First-principles data

BaSe3 [P-421m] by DFT (r2SCAN) → computed band gap 1.3 eV; vs observed: band gap = 1.6 eV (powder, optical absorption edge)
Th8FeCo6NiSb8 [F-43m] by hybrid DFT (HSE06) → computed band gap 0.0 eV
Ag2ThF6 [P-62m] by hybrid DFT (HSE06) → computed band gap 4.5 eV
BiO(HCO3) [P21/c] by r2SCAN+rVV10 → computed band gap 3.6 eV
Os2AsP3 [Pm] by r2SCAN+rVV10 → computed band gap 0.8 eV
K6H4O [R-3c] by r2SCAN+rVV10 → computed band gap 2.8 eV
Na3AgO2 [Ibam] by hybrid DFT (HSE06) → computed band gap 2.3 eV
Si7C7H9 [Cm] by DD-r2SCANH → computed band gap 4.5 eV
Cu2CdO4 [I41/a] by hybrid DFT (HSE06) → computed band gap 1.8 eV
Tl2Si2O7 [C2/m] by hybrid DFT (HSE06) → computed band gap 2.7 eV
CuGaSnS4 [I-4] by hybrid DFT (HSE06) → computed band gap 2.2 eV
GaAl(BO3)2 [P2/c] by hybrid DFT (HSE06) → computed band gap 7.0 eV
Cs4SrHgF8 [P4/mbm], start: r²SCAN by GW (G0W0 from r2SCAN) → computed band gap 5.4 eV
BiSc3(BO3)4 [R-3] by hybrid DFT (HSE06) → computed band gap 5.2 eV
WPoO6 [R-3] by r2SCAN+U → computed band gap 1.1 eV
Li4Sr2CaSi2N6 [C2/m] by hybrid DFT (HSE06) → computed band gap 3.4 eV
Ti4Os5Ge [P21/m] by DFT (r2SCAN) → computed band gap 0.0 eV
Li2SrGeTe4 [I-42m] by hybrid DFT (HSE06) → computed band gap 0.7 eV
CdBeTe2 [Pna21] by hybrid DFT (HSE06) → computed band gap 2.7 eV
Rb2GeBr4 [P21/m] by hybrid DFT (HSE06) → computed band gap 4.0 eV
CsRbMg2P2 [P4/nmm] by DFT (r2SCAN) → computed band gap 1.8 eV
Li3N [Pm-3m] by hybrid DFT (HSE06) → computed band gap 1.7 eV; vs observed: Li3N (P6/mmm): band gap = 2.2 eV (300 K)
LiMgZn12AlGeF32 [P1] by hybrid DFT (HSE06) → computed band gap 4.9 eV
Cu2NiAlS4 [P-42m] by hybrid DFT (HSE06) → computed band gap 0.0 eV
Ag16Cd7PdSi8Se24S8 [Cm] by HSEsol → computed band gap 0.7 eV
ScHf4TaO12 [P21212] by hybrid DFT (HSE06) → computed band gap 5.8 eV
Mg8Cd7Zn16PoTe32 [Cm], without spin polarization by HSEsol → computed band gap 1.6 eV
B-Ta2O5 [C2/c] by hybrid DFT (HSE06) → computed band gap 4.7 eV; vs observed: Ta2O5 (phase not stated): band gap = 3.9 eV
NaGdCd10O8S4 [P1] by hybrid DFT (HSE06) → computed band gap 1.6 eV
CuZn10Ga3Al4V6N24 [P1] by hybrid DFT (HSE06) → computed band gap 2.2 eV
Sn7As18 [R-3m] by r2SCAN+rVV10 → computed band gap 0.0 eV
Co3CuGa4 [P4/mmm] by hybrid DFT (HSE06) → computed band gap 0.0 eV